DFT results

Eu3InO (Pm-3m)
functional: DFT-r2SCAN
formation energy: -1.5 eV/atom

BaHfS3 (Pnma)
functional: DFT-PBE
density: 5.51 g/cm³
energy above competing phases: -20 meV/atom
cohesive energy: 5.36 eV/atom

SbN (Pnma)
functional: DFT-HSE06
calculated least direct gap: 1.73 eV

K2O (I41/amd)
functional: DFT-r2SCAN
net magnetic moment: 0.0 μB/atom

KBaAu3Sb2 (R-3m)
functional: DFT-HSE06
calculated band gap: 0.1 eV

Cr2OsSi (F-43m)
functional: DFT-r2SCAN
volume: 13 Å³/atom

BaFeH8 (I-4m2)
functional: DFT-r2SCAN
density: 3.60 g/cm³
energy above competing phases: 10 meV/atom
cohesive energy: 2.77 eV/atom

Rb2VBr4 (I4/mmm)
functional: r²SCAN+U+rVV10
largest atomic moment: 2.58 μB
magnetisation: 0.00 T
lead of parallel spins over the best other order: -27 meV per magnetic atom

Ti3CrC4 (Pm-3m), spin polarisation off
functional: DFT-r2SCAN
bulk modulus: 277 GPa

K2ZnI4 (P21)
functional: DFT-r2SCAN
net magnetic moment: 0.0 μB/atom

YPt2Al (P63/mmc)
functional: DFT-r2SCAN
volume: 19 Å³/atom

beta-PtI2 (P21/c)
functional: DFT-HSE06
calculated band gap: 2.1 eV

TlGaSe2 (I4/mcm)
functional: DFT-HSE06
formation energy: -0.7 eV/atom

K2HfBr6 (I4/m)
functional: r²SCAN+rVV10
volume: 32 Å³/atom

CaPtZn (Pnma)
functional: DFT-r2SCAN
formation energy: -0.9 eV/atom

CaSnSiO5 (C2/c)
functional: G0W0 with the Bethe-Salpeter equation (from r²SCAN)
energy of the lowest direct exciton by G0W0 and the Bethe-Salpeter equation: 5.87 eV
calculated binding energy of the exciton that the optical gap counts: 0.57 eV

LiMnVI6 (P312)
functional: r²SCAN+U+rVV10
remark: the magnetic order is undecided
largest atomic moment: 4.61 μB
magnetisation: 0.27 T
lead of parallel spins over the best other order: 0.0 meV per magnetic atom

MgCu2Si2 (I4/mmm)
functional: DFT-r2SCAN
energy above competing phases: 80 meV/atom

Pt2CoGa (I4/mmm)
functional: DFT-r2SCAN
volume: 14 Å³/atom

Sr2LuRuO6 (P21/c)
functional: DFT-PBE
volume: 14 Å³/atom
measured: volume 13.36 Å³/atom (diffraction)

Tl5BiO4 (P1)
functional: DFT-r2SCAN
calculated band gap: 0.8 eV

NiAs-type IrSn (P63/mmc), no spin
functional: DFT-r2SCAN
bulk modulus: 173 GPa

Co3O5 (C2/c)
functional: DFT-HSE06
band gap by HSE06: 1.50 eV

ilmenite-type CoTiO3
functional: DFT-PBE
formation energy: -2.1 eV/atom
measured: formation enthalpy -1207.5 kJ/mol, or -2.503 eV/atom (trigonal, 298 K)